* BiSbTe3 (R3m): r2SCAN+D4+SOC (remark: doubtful: it includes the strain energy of another functional's geometry) formation energy per atom -0.1 eV/atom
* CoMo (P4/mmm): PBEsol formation energy per atom 0.0 eV/atom
* Rb2Ag8Te3Se3 (Pmm2): MACE-MPA-0 (machine-learned potential) formation energy per atom -0.3 eV/atom
* ordered CaZr0.5Ti0.5O3 (I4/m): r2SCAN+D3(BJ) formation energy per atom -3.5 eV/atom
* AsGa2N (P3m1): PBEsol+D3(BJ) (remark: doubtful: it includes the strain energy of another functional's geometry) formation energy per atom -0.1 eV/atom
* ordered Hf0.5Ti0.5NCl (Pmm2), atomically thin sheet, 1 monolayer: LDA (remark: doubtful: it includes the strain energy of another functional's geometry) formation energy per atom -2.0 eV/atom
* Hf2Se3Te3Zr (P3m1): rev-vdW-DF2 (remark: doubtful: it includes the strain energy of another functional's geometry) formation energy per atom -1.1 eV/atom
* AlAsGaN (Pm): PET-OMat-S (machine-learned potential) formation energy per atom -0.5 eV/atom
* MoTe4V (Pmma): SevenNet-0 (machine-learned potential) (remark: doubtful: it includes the strain energy of another functional's geometry) formation energy per atom -0.3 eV/atom
* O6Se2Sn (P2_1/c): PBEsol formation energy per atom -1.1 eV/atom
* PbSe5Sn4 (I4/mmm): PBE (remark: doubtful: it includes the strain energy of another functional's geometry) formation energy per atom -0.4 eV/atom
* o-PSi: LAK (remark: doubtful: it includes the strain energy of another functional's geometry) formation energy per atom -0.2 eV/atom; vs experiment: formation enthalpy = -62 kJ/mol (298 K, relative to white phosphorus)
* rock-salt CHf: PBEsol formation energy per atom -1.0 eV/atom; vs experiment: formation enthalpy = -1.19 eV/atom (cubic face-centered)
* Cd2O8Ti3 (R-3m): RPBE (remark: doubtful: it includes the strain energy of another functional's geometry) formation energy per atom -2.2 eV/atom
* BrCl2H2KO (Pc): PBEsol formation energy per atom -1.1 eV/atom
* MoReS4 (Cm), atomically thin sheet, 1 monolayer: LDA (remark: doubtful: it includes the strain energy of another functional's geometry) formation energy per atom -0.7 eV/atom
* ordered Sn0.375Ge0.625 (R3): r2SCAN formation energy per atom 0.2 eV/atom
* MoO6V3 (R3): PBEsol formation energy per atom -2.2 eV/atom
* NbP (I41md): PET-OMAD-S (machine-learned potential) formation energy per atom -1.1 eV/atom
* Hf3S2Se2Te2 (C2): vdW-DF-cx (remark: doubtful: it includes the strain energy of another functional's geometry) formation energy per atom -1.3 eV/atom
* ordered MoAs0.5P0.5 (Pmn2_1): WC (remark: doubtful: it includes the strain energy of another functional's geometry) formation energy per atom -0.4 eV/atom
* HfPtSe3Te (Pm), atomically thin sheet, 1 monolayer: PBE+D3(BJ) formation energy per atom -0.6 eV/atom
* Hf2GeN2O3 (Cmc21): PBE (remark: doubtful: it includes the strain energy of another functional's geometry) formation energy per atom -2.1 eV/atom
* InN: PBEsol (remark: doubtful: it includes the strain energy of another functional's geometry) formation energy per atom 0.0 eV/atom; vs experiment: formation enthalpy = -4.8 kcal/mol (298 K)
* C5HfMo2Nb2 (Imm2): PW91 formation energy per atom -0.4 eV/atom
* CN3Ti4 (Pm-3m): PBEsol formation energy per atom -1.7 eV/atom
* CsGeI3 (P4/mbm): PBE formation energy per atom -1.0 eV/atom
* GaIn2Se3 (Cm): PET-OMat-S+D3(BJ) (machine-learned potential) formation energy per atom -0.5 eV/atom
* InO3Ti (R3c): PBE formation energy per atom -2.1 eV/atom
* HfO4Sn (Pmma): PBE formation energy per atom -2.2 eV/atom
* Al3AuLa (I4mm): vdW-DF-cx (remark: doubtful: it includes the strain energy of another functional's geometry) formation energy per atom -0.6 eV/atom
* beta-N4Si3 (P6_3/m): r2SCAN (remark: doubtful: it includes the strain energy of another functional's geometry) formation energy per atom -1.3 eV/atom; vs experiment: formation enthalpy = -828 kJ/mol (powder, 298.15 K, fluorine combustion calorimetry)